{"formula": "double perovskite Br6Cs2InNa", "xc": "PET-OMat-S (machine-learned potential)", "average volume per atom [A^3/atom]": 36.7}
{"formula": "ordered In0.5Ga0.25Al0.25P", "sg": "Pm", "case": "-1% uniaxial strain parallel to [010]", "xc": "PET-OMAD-S (machine-learned potential)", "wavenumber of the lowest-lying optical phonon at the Brillouin zone centre (negative if imaginary) [cm⁻¹]": 48.56}
{"formula": "Bi2KNbO6", "sg": "C2/m", "xc": "MACE-MPA-0 (machine-learned potential)", "wavenumber of the lowest-lying optical phonon at the Brillouin zone centre (negative if imaginary) [cm⁻¹]": -38.51}
{"formula": "Ta4WMo", "sg": "Amm2", "xc": "PET-OMat-S (machine-learned potential)", "polycrystalline transverse sound velocity [km s⁻¹]": 1.856, "θ_D from the mean sound velocity [K]": 240.8}
{"formula": "cinnabar-type mercuric telluride", "experiment": "HgTe (cubic ZnS type, F-43m): bulk modulus = 44 GPa (mean cation polyhedral modulus, equals crystal's by symmetry)", "xc": "r2SCAN", "K_0 [GPa]": 14}
{"formula": "BrCoO6Sr", "sg": "P312", "xc": "r2SCAN", "lattice parameter a [angstrom]": 4.874, "unit-cell parameter c [angstrom]": 5.440, "crystallographic density D_x [g/cc]": 4.784, "avg. NN distance r_NN [angstrom]": 1.899, "shortest O nearest-neighbour distance [angstrom]": 1.818, "longest O bond length in the first coordination shell [angstrom]": 1.872}
{"formula": "BaCa3Pd", "sg": "I4mm", "xc": "PBEsol", "wavenumber of the lowest-lying optical phonon at the Brillouin zone centre (negative if imaginary) [cm⁻¹]": 56.75}
{"formula": "GaNi2Pd", "sg": "P4/mmm", "xc": "PBEsol", "wavenumber of the lowest-lying optical phonon at the Brillouin zone centre (negative if imaginary) [cm⁻¹]": 125.9}
{"formula": "ordered AuSeBr0.25Cl0.75", "sg": "P1", "xc": "rVV10", "E_form [eV/atom]": -0.24}
{"formula": "BeS2Zn", "sg": "Pmn21", "xc": "SG4", "E_form [eV/atom]": -0.86}
{"formula": "rutile stannic oxide", "case": "-3.6% (100) biaxial strain", "xc": "r²SCAN+SOC", "E(ε) − E(0) [meV per atom]": 28.52, "average in-plane stress (tensile positive) [GPa]": -10.51}
{"formula": "CuAlTe2 (copper aluminum telluride)", "sg": "Pm", "case": "at 0.5 GPa", "experiment": "CuAlTe2 (I-42d) at ambient pressure: band gap = 2.06 eV (approximate)", "xc": "rVV10", "remark": "doubtful", "calculated band gap E_g [eV]": 0.41}
{"formula": "CuPt-ordered GaP0.5As0.5", "xc": "r2SCAN", "remark": "without LO-TO splitting", "ω_max(Γ) [cm⁻¹]": 356}
{"formula": "NiGa2S4 (nickel thiogallate)", "sg": "I-4", "xc": "PBEsol", "density of states within about 0.2 eV of the Fermi energy [states/eV per atom]": 0.567, "spin polarization near E_F [%]": -80.31, "maximum local spin moment [μ_B]": 1.106}
{"formula": "PbGe8Si3", "sg": "P3m1", "case": "at 2 GPa", "xc": "LDA", "average volume per atom [A^3/atom]": 22.5}
{"formula": "B8 magnesium telluride", "case": "applied [1-100]–[11-20] shear of +1.5%", "xc": "r²SCAN+D3(BJ)-ATM", "E(ε) − E(0) [meV per atom]": 0.458, "shear stress [GPa]": 0.378}
{"formula": "C2FeN2SSe", "sg": "Cm", "xc": "PBEsol+DMFT", "remark": "not the ground state", "long-time d-shell moment in the paramagnet (maximum over sites) [μ_B]": 3.766, "max. instantaneous d moment [μ_B]": 3.809}
{"formula": "ordered LiGaSe1.5Te0.5", "sg": "C2", "case": "+2% (010) biaxial strain, out-of-plane dimension fixed", "xc": "r2SCAN", "avg. NN distance r_NN [angstrom]": 2.501, "shortest Li nearest-neighbour distance [angstrom]": 2.587, "longest Li bond length in the first coordination shell [angstrom]": 2.790}
{"formula": "N3Nb5Ti", "sg": "Cm", "xc": "r2SCAN", "EPC constant λ": 0.330, "conduction-electron mean free path at 300 K [nm]": 6.940}
{"formula": "MnZn12", "sg": "Im-3", "case": "on the lattice of MnAl12", "xc": "r2SCAN", "remark": "doubtful; without LO-TO splitting", "ω_max(Γ) [cm⁻¹]": 214}
{"formula": "Al2CS", "sg": "I-42d", "xc": "PET-OMat-S (machine-learned potential)", "Voigt–Reuss–Hill shear modulus [GPa]": 68.08, "Young's modulus (Voigt–Reuss–Hill average) [GPa]": 169.6, "elastic modulus C11 [GPa]": 173.7, "elastic modulus C12 [GPa]": 75.74, "elastic modulus C13 [GPa]": 83.75, "elastic modulus C33 [GPa]": 167.5}
{"formula": "AgGaPd2Sr", "sg": "I-4m2", "xc": "PBEsol", "average volume per atom [A^3/atom]": 20.4}
{"formula": "Cu4YZn2", "sg": "I4/mmm", "xc": "LDA", "average volume per atom [A^3/atom]": 13.5}
{"formula": "Al9IrMo2", "sg": "P312", "xc": "r2SCAN", "density of states within about 0.4 eV of the Fermi energy [states/eV per atom]": 0.310}
{"formula": "Cu2O2Sr", "sg": "I41/amd", "xc": "TM", "average volume per atom [A^3/atom]": 14.3}
{"formula": "hcp ruthenium metal", "xc": "PBEsol", "density of states within about 0.2 eV of the Fermi energy [states/eV per atom]": 0.783, "Fermi velocity averaged over the Fermi surface [10⁵ m/s]": 6.644}
{"formula": "GeH2Se", "sg": "Cm", "xc": "rev-vdW-DF2", "average volume per atom [A^3/atom]": 21.9}
{"formula": "TeBiI", "sg": "P3m1", "experiment": "formation enthalpy = -82.58 kJ/mol (298 K, EMF data of Aliev and Babanly 2008)", "xc": "r²SCAN+rVV10", "E_form [eV/atom]": -0.54}
{"formula": "NbTa4Ti", "sg": "F-43m", "xc": "LDA", "calculated band gap E_g [eV]": 0.00}
{"formula": "Ba3Ca2F6Sr", "sg": "C2/m", "xc": "SevenNet-l3i5 (machine-learned potential)", "remark": "doubtful: it relaxed to a cell whose proportions differ from the given one's by over 8%", "E_form [eV/atom]": -2.88}
{"formula": "BiGa2Rh4SbV4", "sg": "I-4", "xc": "r2SCAN", "E_form [eV/atom]": -0.32}
{"formula": "SrIrGe2", "sg": "R-3m", "case": "+1.5% biaxial strain in the (0001) plane", "xc": "LDA", "average volume per atom [A^3/atom]": 20.6}